First-principles data

With r²SCAN+SOC, we obtain for BaMg$_{2}$AuAg in Fmm2 a volume per atom of 25.7 Å³ per atom.

Calculations on MoRh in P4/mmm with HSEsol yield a volume per atom of 14.0 Å³ per atom.

Measurements on unstrained Ca3GeO (Pm-3m) find a volume of 21.14 Å³/atom (diffraction). Calculations on cubic antiperovskite Ca$_{3}$GeO (uniaxially strained by -0.75% along [001]) with BEEF-vdW yield a volume per atom of 21.5 Å³ per atom.

With PBEsol, we obtain for NaLiScMnSe$_{4}$ in P2/m a volume per atom of 20.5 Å³ per atom.

Calculations on GeZr$_{3}$C$_{3}$Sn in Amm2 with PET-MAD-S 1.6 (machine-learned potential) yield a volume per atom of 19.0 Å³ per atom.

In experiments on TiRu (Pm-3m), the volume is 14.42 Å³/atom (diffraction). With PBEsol, we obtain for CsCl-type TiRu a volume per atom of 14.1 Å³ per atom.

With r²SCAN+D3(BJ)+SOC, we obtain for TaNb2Se6H3 in Cm a volume per atom of 16.8 Å³ per atom.

With HSEsol, we obtain for Cu2InBTe2Se2 in P1 a volume per atom of 22.5 Å³ per atom.